DFT results

- CdHgSSe [P3m1], +0.8% uniaxial strain along [0001]: DFT-PBEsol unit-cell parameter a 4.227 angstrom, lattice constant c 6.967 angstrom, ρ 6.532 g/cm^3, mean nearest-neighbor separation 2.566 angstrom, minimum distance from Cd to its nearest neighbors 2.537 angstrom, longest Cd bond length in the first coordination shell 2.620 angstrom
- rhombohedral CdCs₂SeSO₆ [R3m, #160]: DFT-r2SCAN unit-cell parameter a 5.760 angstrom, lattice constant c 21.02 angstrom, ρ 4.826 g/cm^3, mean nearest-neighbor separation 1.968 angstrom, minimum distance from S to its nearest neighbors 1.542 angstrom, longest S bond length in the first coordination shell 1.542 angstrom
- orthorhombic ordered Zr₀.₅Ti₀.₅Ge [Pmmn, #59]: DFT-PBEsol unit-cell parameter a 3.784 angstrom, lattice parameter b 7.461 angstrom, lattice constant c 4.870 angstrom, ρ 6.867 g/cm^3, mean nearest-neighbor separation 2.644 angstrom
- orthorhombic ordered In₀.₂Ga₀.₈P [Imm2, #44], +3% uniaxial deformation along [100]: DFT-PBE unit-cell parameter a 4.069 angstrom, lattice parameter b 19.78 angstrom, lattice constant c 5.523 angstrom, ρ 4.098 g/cm^3, mean nearest-neighbor separation 2.402 angstrom, minimum distance from P to its nearest neighbors 2.382 angstrom
- rhombohedral Ga₃InCd₂O₈ [R3̄m, #166], -1.2% (0001) biaxial strain: DFT-PBEsol unit-cell parameter a 6.059 angstrom, lattice constant c 15.69 angstrom, ρ 6.757 g/cm^3, mean nearest-neighbor separation 2.037 angstrom, minimum distance from Cd to its nearest neighbors 2.147 angstrom, longest Cd bond length in the first coordination shell 2.165 angstrom
- ScInN2 [R-3m], -1.5% uniaxial strain along [0001]: DFT-PBE unit-cell parameter a 3.292 angstrom, lattice constant c 15.51 angstrom, ρ 6.424 g/cm^3, mean nearest-neighbor separation 2.280 angstrom, minimum distance from In to its nearest neighbors 2.340 angstrom, longest In bond length in the first coordination shell 2.340 angstrom
- C54 TiSi₂, under 6 GPa pressure: DFT-r2SCAN unit-cell parameter a 4.722 angstrom, lattice parameter b 8.114 angstrom, lattice constant c 8.437 angstrom, ρ 4.276 g/cm^3, mean nearest-neighbor separation 2.502 angstrom, minimum distance from Si to its nearest neighbors 2.494 angstrom [experiment: TiSi2 (Fddd): a = 4.8, b = 8.27, c = 8.55 Å (quoted from Rosenkranz and Frommeyer, on the paper's own axes); TiSi2 (Fddd) at ambient pressure: density = 4.07 g/cm³]
- cubic Al₄ZnMgO₈ [F4̄3m, #216]: DFT-PBE unit-cell parameter a 8.172 angstrom, ρ 3.963 g/cm^3, mean nearest-neighbor separation 1.939 angstrom